Computed values

RS-DDH run on C24H16F4I2N2 (P-1), ε = +2.4% along [010], all other strain components zero finished: theoretical Eg (direct) = 5.451 eV
TPSS run on NaYCo4O8 (F-43m) finished: theoretical Eg (direct) = 1.159 eV
r²SCAN run on Ga3Al2P4Sb (R3m), -0.75% biaxial strain in the (11-20) plane finished: theoretical Eg (direct) = 0.289 eV
HSE run on Pb3GeSe4 (I4/mmm), in the Pb3SnSe4 lattice finished: theoretical Eg (direct) = 0.663 eV, median energy of optical transitions = 2.765 eV
HSE06+D3(BJ) run on boron monoselenide (BSe) (P-3m1) finished: theoretical Eg (direct) = 4.010 eV, median energy of optical transitions = 7.242 eV
HSE run on cadmium silicon phosphide (CdSiP2) (I-42d) finished: theoretical Eg (direct) = 2.015 eV, directionally averaged hole effective mass (harmonic mean) = 0.300 m_0 [measured: smallest direct gap = 2.65 eV (chalcopyrite, 293 K, thermoreflectance), hole mass = 0.7 m_e (chalcopyrite)]
HSE run on famatinite-type In0.75Ga0.25As, ε = +3% along [001], all other strain components zero finished: theoretical Eg (direct) = 0.301 eV [measured: unstrained In0.75Ga0.25As (alloy, F-43m): band gap = 0.57 eV (13 K, photoluminescence)]
HSE run on Pb3Zn2Se2Te3 (Imm2) finished: theoretical Eg (direct) = 1.231 eV
HSE run on Be2Cd3SSe4 (I-4m2), (001) plane strained biaxially by +1.5% finished: theoretical Eg (direct) = 2.048 eV, strain energy Es = 2.072 meV/atom, average in-plane stress (σxx + σyy)/2 (tensile > 0) = 1.060 GPa
GLLB-SC run on RuAsSe (P21) finished: theoretical Eg (direct) = 1.603 eV
HSE06+D3 run on SbN2F5 (Immm) finished: theoretical Eg (direct) = 6.572 eV
GGA-PBEsol run on Ga7AlN8 (Cm), at 8 GPa finished: theoretical Eg (direct) = 2.385 eV